First-principles data

When AuPt7Cu6Ca2O24 (No. 2) is calculated with Slack's formula on r2SCAN+U's elastic constants, the lattice thermal conductivity at room temperature from the Slack model is 2.4 W/(m·K).
When CuTh2Nb3O12 (C2/c) is calculated with hybrid DFT (HSE06), the calculated Eg^SOC is 2.65 eV.
We ran the study of a defect (r2SCAN+rVV10, against HSE06's band edges, with one trapped carrier's self-interaction removed) on a substitutional Si impurity at the P site in wurtzite aluminium phosphide (No. 186) and found that its defect formation energy E_f (EF at midgap, most favorable chemical potentials) is 1.06 eV.
When Hf3Y2 (No. 57) is calculated with DFT (r2SCAN), the mean atomic volume is 27.0 Å³/atom.
When Li2WO4·H2O (No. 9) is calculated with DFT (r2SCAN), the magnetic moment per atom is 0.00 Bohr magnetons per atom.
When MgAgPS4 (No. 82) is calculated with hybrid DFT (HSE06), the calculated band gap is 3.19 eV.
We ran DFT (r2SCAN) on In3DyO6 (No. 54) (remark: 4f moments left out) and found that its magnetic moment per atom is 0.00 Bohr magnetons per atom.
When GeI2 (germanium(II) iodide) (No. 70) is calculated with r2SCAN+rVV10, the mean atomic volume is 35.7 Å³/atom. As measured, GeI2 (P-6m2) has a volume of 32.94 Å³/atom (diffraction).
When Cu2SeS (No. 160) is calculated with DFT (r2SCAN), the calculated band gap is 0.00 eV.
When BiPt4Pd4 (No. 139) is calculated with r2SCAN+rVV10, the magnetic moment per atom is 0.00 Bohr magnetons per atom.
We ran hybrid DFT (HSE06) on Y3Ga5O12 (Ia-3d) and found that its magnetic moment per atom is 0.00 Bohr magnetons per atom.
When Al3CuLa (No. 129) is calculated with DFT (r2SCAN), the mean atomic volume is 19.7 Å³/atom.
When PaCu2RbS4 (No. 63) is calculated with hybrid DFT (HSE06), the calculated minimum direct band gap is 2.08 eV.
When a substitutional Pd impurity at the Ag site in ScAg3Sb2S6 (No. 148) is calculated with the study of a defect (r2SCAN, against HSE06's band edges, with one trapped carrier's self-interaction removed), the defect formation energy E_f (EF at midgap, most favorable chemical potentials) is 0.61 eV.
When Li2ZnGaAlS5 (P21) is calculated with r2SCAN+rVV10, the crystallographic density Dx is 2.86 g/cm^3, the decomposition energy (negative if stable) is 5 meV per atom and the cohesive energy (E_coh) is 3.96 eV per atom.
When W2AgTlO8 (No. 13) is calculated with hybrid DFT (HSE06), the mean atomic volume is 13.2 Å³/atom.
When Nb3BaO6(0 0 1) surface (No. 71) is calculated with DFT (r2SCAN), the workfunction is 2.21 eV.
We ran DFT (r2SCAN) on PdAl2 (I4/mmm) and found that its formation energy per atom is -0.59 eV per atom.
We ran r2SCAN+rVV10 on Sn2LuCaBaSe (No. 59) and found that its mean atomic volume is 30.0 Å³/atom.
We ran DFT (r2SCAN) on W4O13 (No. 1) and found that its crystallographic density Dx is 5.80 g/cm^3, its decomposition energy (negative if stable) is 22 meV per atom and its cohesive energy (E_coh) is 6.20 eV per atom.
We ran hybrid DFT (HSE06) on InMg2AgS4 (No. 31) and found that its calculated band gap is 2.88 eV.
When WHfGa2Sr4O12 (No. 83) is calculated with r2SCAN, harmonic, the lowest zone-centre optical mode frequency calculated with r2SCAN (negative if imaginary) is -30 cm-1, the largest vibrational wavenumber at the Brillouin-zone centre (r2SCAN, LO shift omitted) is 851 cm-1, the r2SCAN frequency of the softest cell-doubling mode (imaginary shown as negative) is 19 cm-1, the frequency of the leading phonon instability in r²SCAN (negative, 0 if no mode is unstable) is -30 cm-1 and the maximum phonon energy ħω_max (r²SCAN) is 851 cm-1.
We ran DFT (r2SCAN) on RbCuO (I4/mmm) and found that its magnetic moment per atom is 0.00 Bohr magnetons per atom.
We ran DFT (r2SCAN) on RhYGe2(1 3 1) surface (No. 63) (remark: on (131), next to Rh) and found that its Ea(H2* dissociation, r2SCAN) is 0.13 eV and its energy of the H2 dissociation transition state with the r2SCAN functional is -0.08 eV.
When TiRa4O6 (No. 167) is calculated with hybrid DFT (HSE06), the calculated band gap is 3.50 eV.
We ran DFT (r2SCAN) on W3Ti (No. 225) and found that its G is 89 GPa and its Young modulus is 239 GPa.
When Cd7Ca8As6Se6 (No. 6) is calculated with DFT (r2SCAN), the electronic contribution to the dielectric constant from r2SCAN is 8.55.
We ran DFT (r2SCAN) on TaHfAlO6 (No. 102) and found that its crystallographic density Dx is 8.08 g/cm^3, its decomposition energy (negative if stable) is 50 meV per atom and its cohesive energy (E_coh) is 7.24 eV per atom.
We ran DFT (r2SCAN) on Si at an interstitial site in Mg23Tb6 (No. 225) (remark: 4f moments left out) and found that its E_bind (single Si interstitial) is 2.40 eV, its ΔV on adding one Si atom is 11.2 Å^3 and its ΔM_tot of the cell on adding one Si atom is 0.00 μ_B.
We ran DFT (r2SCAN) on Tc2TaHf(1 1 1) surface (No. 225) and found that its surface energy per unit area is 3.17 J m-2.
We ran DFT (r2SCAN) on Mg2LaP2 (No. 164) and found that its G is 49 GPa and its Young modulus is 120 GPa.
When Cu2CdSiS4 (P-1) is calculated with r2SCAN+rVV10, the magnetic moment per atom is 0.00 Bohr magnetons per atom.